Calculated properties

[PBEsol] tetragonal pentamolybdenum trisilicide: V/N = 14 Å3/atom [expt.: volume = 14.17 Å³/atom (diffraction)]
[HSE06] cubic N2 Tl1 V1 (space group Fd3̄m): K0 = 124 GPa
[r²SCAN] rhombohedral Ge2 O6 Sn1 Zn1 (space group R3), R3 ordering, 100% unlike pairs: V/N = 11 Å3/atom
[PET-MAD-S 1.6 (machine-learned potential)] monoclinic Hf1 N1 Ti4 (space group C2/c) (remark: without LO-TO splitting): ω_max(Γ) = 552 cm-1
[r²SCAN] cubic As4 S8 Sn1 (space group F4̄3m), at 4.5 GPa (remark: doubtful): conduction-band effective mass = 0.36 m_0
[r²SCAN] tetragonal As1 Co1 Fe1 (space group P4/nmm): magnetic moment = 0.8 μB per atom
[rev-vdW-DF2] monoclinic Hf1 Se3 Te1 Ti1 (space group Cm): DOS within ~0.2 eV of EF = 0.267 states/eV per atom
[N12] cubic O7 Ti2 V2 (space group Fd3̄m): E_form = -2.3 eV per atom
[r2SCAN-L] orthorhombic Ge4 Hf1 Nb4 Ti2 Zr1 (space group Amm2): DOS within ~0.4 eV of EF = 0.568 states/eV per atom
[PBEsol+SOC] tetragonal As1 Sb1 U1 (space group P4/nmm) (remark: doubtful): magnetic moment = 0.3 μB per atom
[CAM-B3LYP] Ag3AsO4 (space group R3c), +1% uniaxial strain along [11-20], other dimensions held: calculated minimum direct band gap = 4.641 eV [expt.: unstrained Ag3AsO4 (P-43n): band gap = 1.55 eV (powder, diffuse reflectance)]
[PBEsol] tetragonal Cr2 Fe1 Ga1 N1 (space group P4/mmm), biaxially strained by +2.4% in the (001) plane: V/N = 11 Å3/atom